Calculated properties

N_C in Mo4InGeC2 (P-6m2) (substituted fraction x = 1/8) was studied in DFT (r2SCAN), where its unit-cell parameter a equals 3.142 angstrom, its c-axis lattice parameter equals 13.07 angstrom, its mean dopant-site bond length (CN = 6) equals 2.119 angstrom and its relative change in volume per atom equals 0.076 %. Within DFT-PBEsol, TbIr2Si2 (terbium iridium silicide) (P4/nmm) is found to have a unit-cell parameter a of 4.088 angstrom, a c-axis lattice parameter of 9.767 angstrom, a mass density of 12.20 g cm⁻³, a mean nearest-neighbour distance of 2.524 angstrom and a shortest interatomic distance d_min of 2.349 angstrom. Within DFT (r2SCAN), Sc2VAlO6 (scandium vanadium aluminum oxide) (R3) is found to have a unit-cell parameter a of 5.129 angstrom and a c-axis lattice parameter of 13.58 angstrom. the Mo-Al compound MoAl (P4/nmm) was studied in DFT (r2SCAN), where its unit-cell parameter a equals 3.214 angstrom, its c-axis lattice parameter equals 5.896 angstrom, its mass density equals 6.705 g cm⁻³, its mean nearest-neighbour distance equals 2.687 angstrom and its shortest interatomic distance d_min equals 2.653 angstrom. Sb_Pb in RbPbAs (rubidium lead arsenide) (P63mc) (substituted fraction x = 1/8) was studied in DFT (r2SCAN), where its unit-cell parameter a equals 4.350 angstrom, its c-axis lattice parameter equals 13.09 angstrom, its mean dopant-site bond length (CN = 3) equals 2.725 angstrom and its relative change in volume per atom equals 0.341 %. Within DFT (r2SCAN), CsNaHgTe2 (I-4m2) is found to have a unit-cell parameter a of 4.813 angstrom and a c-axis lattice parameter of 15.81 angstrom. Si4C3Ge (Pmn21) was studied in DFT (r2SCAN), where its unit-cell parameter a equals 3.202 angstrom, its lattice constant b equals 5.782 angstrom and its c-axis lattice parameter equals 10.81 angstrom. Within DFT-PBEsol, Gd_Lu in fergusonite LuNbO4 (C2/c) (substituted fraction x = 1/4) is found to have a unit-cell parameter a of 6.973 angstrom, a lattice constant b of 10.84 angstrom, a c-axis lattice parameter of 5.042 angstrom, a mean dopant-site bond length (CN = 8) of 2.357 angstrom and a relative change in volume per atom of 1.550 %. Within DFT-PBEsol, Zn_Al (next to 6 Al, 4 Co, 3 Ir and 1 Ni) in Ir-Co-Ni-Al compound IrCo2NiAl4 (R-3m) (substituted fraction x = 1/16) is found to have a unit-cell parameter a of 4.084 angstrom, a c-axis lattice parameter of 20.00 angstrom, a mean dopant-site bond length (CN = 14) of 2.685 angstrom and a relative change in volume per atom of -0.033 %. Within DFT (r2SCAN), Zr_Ti (site 2 of 3) in Ti5Al2N3 (titanium aluminum nitride) (R-3m) (substituted fraction x = 1/20) is found to have a unit-cell parameter a of 2.992 angstrom, a c-axis lattice parameter of 48.39 angstrom, a mean dopant-site bond length (CN = 3) of 2.203 angstrom and a relative change in volume per atom of 1.377 %. Within DFT (r2SCAN), Hg_In in Pd-In compound Pd7In (Fm-3m) (substituted fraction x = 1/4) is found to have a unit-cell parameter a of 7.905 angstrom, a mean dopant-site bond length (CN = 12) of 2.812 angstrom and a relative change in volume per atom of 0.141 %. the Ca-Hg-Sn compound CaHgSn (P63mc) was studied in DFT (r2SCAN), where its unit-cell parameter a equals 4.833 angstrom, its c-axis lattice parameter equals 7.809 angstrom, its mass density equals 7.555 g cm⁻³, its mean nearest-neighbour distance equals 2.982 angstrom and its shortest interatomic distance d_min equals 2.901 angstrom. Sb_Nb (5-fold site) in Ba2Nb5O9 (barium niobium oxide) (P4/mmm) (substituted fraction x = 1/10) was studied in DFT (r2SCAN), where its unit-cell parameter a equals 4.219 angstrom, its c-axis lattice parameter equals 12.47 angstrom, its mean dopant-site bond length (CN = 5) equals 2.294 angstrom and its relative change in volume per atom equals 3.759 %. Ti_Zr (site 4 of 4) in Zr4VCN4 (Cm) (substituted fraction x = 1/12) was studied in DFT (r2SCAN), where its unit-cell parameter a equals 5.536 angstrom, its lattice constant b equals 3.197 angstrom, its c-axis lattice parameter equals 12.98 angstrom, its mean dopant-site bond length (CN = 6) equals 2.236 angstrom and its relative change in volume per atom equals -1.338 %. Within r²SCAN+D3(BJ), In_Pt (next to 6 Se) in PtSeTe (C2/m) (In doping level: 25%) (remark: doubtful: two programs disagree under rev-vdW-DF2) is found to have a unit-cell parameter a of 12.48 angstrom. Bi3SbSe3 (P21/m) was studied in DFT (r2SCAN), where its unit-cell parameter a equals 8.921 angstrom, its lattice constant b equals 4.267 angstrom and its c-axis lattice parameter equals 12.15 angstrom. Within DFT (r2SCAN), Sn2Si7C (R3m) is found to have a unit-cell parameter a of 3.866 angstrom and a c-axis lattice parameter of 47.79 angstrom. the Nb-Au-Ag compound NbAu4Ag (P4/mmm) was studied in DFT (r2SCAN), where its unit-cell parameter a equals 2.936 angstrom, its c-axis lattice parameter equals 12.15 angstrom, its mass density equals 15.67 g cm⁻³, its mean nearest-neighbour distance equals 2.878 angstrom and its shortest interatomic distance d_min equals 2.866 angstrom. TlCuHfS3 (thallium copper hafnium sulfide) (Cmcm) was studied in hybrid DFT (HSE06), where its unit-cell parameter a equals 3.718 angstrom, its lattice constant b equals 14.36 angstrom, its c-axis lattice parameter equals 9.779 angstrom, its mass density equals 6.904 g cm⁻³, its mean nearest-neighbour distance equals 2.498 angstrom and its shortest interatomic distance d_min equals 2.291 angstrom. As measured, it has a = 3.694, b = 14.03, c = 9.75 Å (single crystal, single-crystal X-ray diffraction, on the paper's own axes). Se_O in ZnAl2O4 spinel (Fd-3m) (substituted fraction x = 1/16) was studied in DFT (r2SCAN), where its unit-cell parameter a equals 8.239 angstrom, its mean dopant-site bond length (CN = 4) equals 2.312 angstrom and its relative change in volume per atom equals 6.053 %. Within DFT-PBEsol, the Ir-Co compound Ir3Co (C2/m) is found to have a unit-cell parameter a of 4.638 angstrom, a lattice constant b of 2.677 angstrom and a c-axis lattice parameter of 8.694 angstrom. Within hybrid DFT (HSE06), N_O (site 8 of 8) in HfTiSi2O8 (Pm) (substituted fraction x = 1/32) is found to have a unit-cell parameter a of 4.410 angstrom, a lattice constant b of 2.894 angstrom, a c-axis lattice parameter of 9.012 angstrom, a mean dopant-site bond length (CN = 3) of 1.916 angstrom and a relative change in volume per atom of 0.532 %. Within DFT (r2SCAN), W_Re (site 2 of 3) in Cs4Re6Se13 (cesium rhenium selenide) (C2/c) (substituted fraction x = 1/12) is found to have a unit-cell parameter a of 10.56 angstrom, a lattice constant b of 17.94 angstrom, a c-axis lattice parameter of 14.35 angstrom, a mean dopant-site bond length (CN = 9) of 2.614 angstrom and a relative change in volume per atom of 0.358 %. Within hybrid DFT (HSE06), P substituting for O in corundum-type In2O3 (R-3c) (1 in 18) is found to have a unit-cell parameter a of 5.555 angstrom, a c-axis lattice parameter of 15.01 angstrom, a mean dopant-site bond length (CN = 4) of 2.580 angstrom and a relative change in volume per atom of 5.241 %.